Simulation summary

| Crystal | Space group | Case | Method | Remark | Result | observed |
|---|---|---|---|---|---|---|
| AlV₃ | Pm3̄n | - | GGA-PBE | - | formation energy -0.13 eV/atom | - |
| Cs₂Se₄TaTl | I4̄2m | - | r2SCAN+rVV10 | - | theoretical density 5.55 g/cm^3; E_coh per atom 4.02 eV/atom | - |
| I₄PdTl₂ | P2₁/c | - | r2SCAN+rVV10 | - | formation energy -0.50 eV/atom | - |
| BLiO₄Zn₂ | I4̄2m | - | HSE06 hybrid DFT | - | calculated band gap Eg 4.81 eV | - |
| lutetium tetraboride (LuB₄) | P4/mbm | - | r2SCAN meta-GGA | - | net magnetization 0.00 μ_B/atom | - |
| CaV2O5 | Pmmn | bands: r2scan | constrained RPA (on r2SCAN's bands without spin) | - | Hubbard parameter U of the frontier d bands in the constrained random-phase approximation 2.9 eV; frontier d-band interaction-to-bandwidth ratio U/W (cRPA) 2.33; ratio (cost of electron transfer between two ions)/(orbital broadening by hopping) 2.38 | - |
| GdKNaO₅Ta | P4/nmm | - | r2SCAN meta-GGA | - | V/N 14.7 Å³ per atom | - |
| LiO₄TiV | Imma | - | r2SCAN+U | - | theoretical density 3.85 g/cm^3; energy above the convex hull of competing phases -3 meV atom⁻¹ | - |
| F₇Fe₂Rb | P4/mmm | - | r2SCAN+U | - | V/N 16.4 Å³ per atom | - |
| lithium beryllium phosphate (LiBePO₄) | R3 | - | DD-r2SCANH | - | bandgap difference (lowest direct − fundamental, DD-r2SCANH) 0.11 eV | - |
| monoclinic MoO2 | P21/c | - | r2SCAN meta-GGA | - | lowest plasma frequency ωp along any direction 1.80 eV; maximum plasma frequency over all directions 2.80 eV; rms group velocity of electrons at the Fermi energy 4.01 10⁵ m/s; ρ0λ 33.4 10⁻¹⁶ Ω m²; ρ × λ (best axis) 25.3 10⁻¹⁶ Ω m²; ρλ along the worst axis 58.1 10⁻¹⁶ Ω m² | - |
| KWF7 | R3 | - | r2SCAN+U | - | formation energy -2.91 eV/atom | - |
| Ag₃HfKSe₄ | P4̄3m | - | HSE06 hybrid DFT | - | calculated lowest direct bandgap 2.84 eV; theoretical density 5.13 g/cm^3; energy above the convex hull of competing phases -25 meV atom⁻¹ | - |
| Sc2V2O7 | C2/m | - | r2SCAN+U | the magnetic order is undecided | largest atom-resolved magnetic moment 0.80 μB; magnetization 0.17 T; magnetic energy difference ΔE = E_other − EFM (lowest-energy other order) 1 meV per magnetic atom | - |
| As₂Mg₂Sr | P3̄m1 | - | HSEsol | - | V/N 24.5 Å³ per atom | - |
| CaPdCd2 | Cmcm | - | r2SCAN meta-GGA | - | calculated band gap Eg 0.00 eV | - |
| LaRbSe₄ | P4/nbm | - | GGA-PBE | - | theoretical density 4.82 g/cm^3; energy above the convex hull of competing phases 8 meV atom⁻¹; E_coh per atom 3.80 eV/atom | - |
| FeBe3 | P63/mmc | no spin | r2SCAN meta-GGA | - | theoretical density 4.20 g/cm^3; E_coh per atom 4.04 eV/atom; density of states at the Fermi level 0.52 per eV per atom | - |
| Ca₅Hg₃ | I4/mcm | - | GGA-PBE | - | V/N 31.4 Å³ per atom | volume 30.81 Å³/atom (diffraction) |
| MnRh₂Tc | Pmma | - | GGA-PBEsol | - | V/N 13.2 Å³ per atom | - |
| CaF₆Th | Cmmm | - | HSE06 hybrid DFT | - | calculated band gap Eg 9.02 eV | - |
| IrMgSc₂ | Fm3̄m | - | r2SCAN meta-GGA | - | theoretical density 6.87 g/cm^3; energy above the convex hull of competing phases 41 meV atom⁻¹; E_coh per atom 4.82 eV/atom; density of states at the Fermi level 0.86 per eV per atom | - |
| alpha-molybdenum trichloride | C2/m | - | PBE+U+D3, of the electrons alone, at long wavelengths | - | n 1.919; birefringence Δn 0.211 | - |
| Ba₃GeHf₂O₉ | P3̄m1 | - | r2SCAN meta-GGA | - | calculated lowest direct bandgap 4.81 eV; calculated band gap with SOC 4.54 eV | - |
| diiron silicide (Fe₂Si) | P3̄m1 | - | r2SCAN meta-GGA | - | theoretical density 7.30 g/cm^3; density of states at the Fermi level 0.33 per eV per atom | Fe2Si (phase not stated): density 7 g/cm³ |
| LaCo | P63/mmc | - | r2SCAN meta-GGA | - | net magnetization 0.00 μ_B/atom | - |
| OsReTa₂ | Fm3̄m | - | r2SCAN meta-GGA | - | theoretical density 19.12 g/cm^3; E_coh per atom 8.32 eV/atom; density of states at the Fermi level 0.61 per eV per atom | - |
| chromium orthovanadate (CrVO₄) | I4₁md | - | r2SCAN+U+rVV10 | - | largest atom-resolved magnetic moment 2.29 μB; magnetization 0.60 T; magnetic energy difference ΔE = E_other − EFM (lowest-energy other order) 20 meV per magnetic atom | CrVO4 (Cmcm): ordered moment 2.1 μB (for Cr, 4.2 K) |
| F₆Fe₂Li | C2/m | element: Li | r2SCAN+U | - | average lithium binding energy Eb 4.06 eV/atom; average open-circuit voltage (OCV) for full lithium removal 4.06 V; (V_filled − V_empty)/V_empty for Li insertion 5.7 %; energy of the fully Li-extracted structure relative to competing phases 96 meV atom⁻¹; voltage averaged over the extraction of all lithium 4.06 V | - |
| C4H6S4 | P-1 | - | r2SCAN+D4 | - | formation energy 0.03 eV/atom | - |
| Al₂LiNaSe₄ | I4̄ | - | HSEsol | - | net magnetization 0.00 μ_B/atom | - |
| vacancy-ordered double perovskite cesium hexachlorohafnate | - | - | r2SCAN0 | - | net magnetization 0.00 μ_B/atom | - |